## trigonal ZrFr₂H₆ (P3̄m1, no. 164)
PET-MAD-S 1.6+D3(BJ) (machine-learned potential) results
C44: 10.01 GPa
Poisson's ratio from the Hill-averaged bulk and shear moduli: 0.273
longitudinal sound speed in the polycrystalline material: 2.311 km/s
transverse sound velocity v_t of the polycrystalline aggregate: 1.292 km/s
θ_D^el: 156.8 K

## NiCrSb2 (P63/mmc)
MACE-MPA-0 (machine-learned potential) results
remark: not the ground state
compression modulus: 59 GPa

## monoclinic C₁₈H₁₀Cl₂N₂O₄ (P2₁/c, no. 14), at 2 GPa
rVV10 results
remark: without LO-TO splitting
maximum zone-center phonon frequency (no LO-TO splitting): 3186 cm^-1

## tetragonal GaMg₂Zr (I4/mmm, no. 139)
SCAN results
density of states within about 0.2 eV of the Fermi energy: 0.898 states/eV per atom
mean carrier speed at the Fermi energy: 3.420 10⁵ m/s

## C10H16O5 (P1), at 2 GPa
RS-DDH results
calculated bandgap energy: 9.16 eV

## Hg2Cd2STe3 (Pmmm)
optB88-vdW results
density of states within about 0.2 eV of the Fermi energy: 0.385 states/eV per atom

## monoclinic GaAl₃Ag₄Te₈ (Cm, no. 8)
SevenNet-l3i5 (machine-learned potential) results
volume per atom: 31.8 Å³/atom

## monoclinic VZrMoTe₆ (Cm, no. 8)
PBEsol+DMFT results
largest long-lived d-shell local moment in the paramagnetic state: 0.362 μB
maximum instantaneous local moment of a d shell: 1.943 μB
quasiparticle mass enhancement: 1.187

## InGaP2 (P3m1), -4.5% biaxial strain in the (0001) plane
r2SCAN results
a: 3.820 Å
c-axis lattice parameter: 20.28 Å
density: 4.792 g/cm³
⟨d_NN⟩: 2.381 Å
minimum first-shell distance around Ga: 2.341 Å
d_max from Ga to its first coordination shell: 2.361 Å

## tetragonal BiCoRh₂ (I4/mmm, no. 139)
PBEsol results
heat of formation: 0.12 eV/atom

## hexagonal Rh₃CaGe₂ (P6/mmm, no. 191), -3% uniaxial strain along [0001]
AM05 results
calculated bandgap energy: 0.00 eV

## tetragonal In₅ReCe (P4/mmm, no. 123)
MACE-MPA-0 (machine-learned potential) results
C44: 55.65 GPa
Poisson's ratio from the Hill-averaged bulk and shear moduli: 0.251
longitudinal sound speed in the polycrystalline material: 3.835 km/s
transverse sound velocity v_t of the polycrystalline aggregate: 2.212 km/s
θ_D^el: 252.2 K

## monoclinic GaMgF₅ (C2/c, no. 15)
LDA results
remark: doubtful: it includes the strain energy of another functional's geometry
heat of formation: -3.24 eV/atom

## tetragonal Y₂OS₂ (P4/nmm, no. 129), on the lattice of Bi2OS2
rVV10 results
remark: doubtful: the gap is so narrow that the bands may be inverted
electron effective mass: 0.42 m₀

## trigonal Co₄SrBaO₈ (P3̄1m, no. 162)
LDA results
remark: not the ground state
density of states within about 0.4 eV of the Fermi energy: 0.936 states/eV per atom
spin polarisation in the vicinity of the Fermi level: -7.66 %
maximum local spin moment: 1.395 μB

## hexagonal BeRbAs (P6₃/mmc, no. 194)
r2SCAN+D4 results
volume per atom: 24.3 Å³/atom

## B31 rhodium monogermanide
SevenNet-l3i5 (machine-learned potential) results
heat of formation: -0.56 eV/atom
experiment: formation enthalpy -113.8 kJ/mol (direct synthesis calorimetry)

## tetragonal Tl₃K₂ (I4/mmm, no. 139)
PET-OMat-S (machine-learned potential) results
remark: without LO-TO splitting
maximum zone-center phonon frequency (no LO-TO splitting): 131 cm^-1

## Ta3SBr7 (Cm)
rev-vdW-DF2 results
volume per atom: 25.0 Å³/atom

## GaAlSe3 (Cmc21)
rev-vdW-DF2 results
calculated bandgap energy: 1.61 eV

## B1 barium monosulfide, +2.4% biaxial strain in the (111) plane
LDA results
volume per atom: 31.8 Å³/atom
experiment: unstrained BaS (Fm-3m): volume 32.58 Å³/atom (diffraction)

## La2GdAg (I4/mmm)
PET-OMat-S (machine-learned potential) results
heat of formation: -0.14 eV/atom

## tetragonal Cu₄Ti₃Co (P4mm, no. 99)
OFR2 results
density of states within about 0.2 eV of the Fermi energy: 0.985 states/eV per atom

## hexagonal ZrPo (P6₃/mmc, no. 194), +1.5% uniaxial strain along [1-100]
r2SCAN+SOC results
remark: doubtful
mean carrier speed at the Fermi energy: 3.462 10⁵ m/s

## monoclinic Pb₆STe₅ (C2/m, no. 12), +2% biaxial strain in the (010) plane, other dimensions held
PBEsol results
remark: doubtful
directionally averaged hole effective mass (harmonic mean): 0.150 m₀

## tetragonal HfTi₃CN₃ (P4/mmm, no. 123)
PBEsol results
density of states within about 0.2 eV of the Fermi energy: 0.374 states/eV per atom

## B1 rubidium fluoride, -1% uniaxial strain along [110]
PBEsol results
strain energy E_s: 0.221 meV/atom
uniaxial stress (tension positive): -0.346 GPa

## tetragonal SnCo₂Ni₅ (I4/mmm, no. 139), at 10 GPa
PBEsol results
a: 3.527 Å
c-axis lattice parameter: 14.08 Å
density: 10.05 g/cm³
⟨d_NN⟩: 2.418 Å
minimum first-shell distance around Sn: 2.494 Å
d_max from Sn to its first coordination shell: 2.583 Å

## monoclinic Ir₆Ru₂Cr (C2/m, no. 12), -0.8% biaxial strain in the (001) plane
r2SCAN-L results
density of states within about 0.2 eV of the Fermi energy: 0.934 states/eV per atom

## β-oxygen (O), +2% biaxial strain in the (0001) plane
HSE06+D3 results
remark: doubtful
directionally averaged hole effective mass (harmonic mean): 5.101 m₀

## trigonal germanium carbide (GeC) (P3m1, no. 156), at 10 GPa
r2SCAN results
relative change in volume ΔV/V_0: -4.698 %

## monoclinic C₈H₃₂B₆CrO₂ (P2₁/c, no. 14)
r2SCAN+rVV10 results
remark: not the ground state; without LO-TO splitting
maximum zone-center phonon frequency (no LO-TO splitting): 3135 cm^-1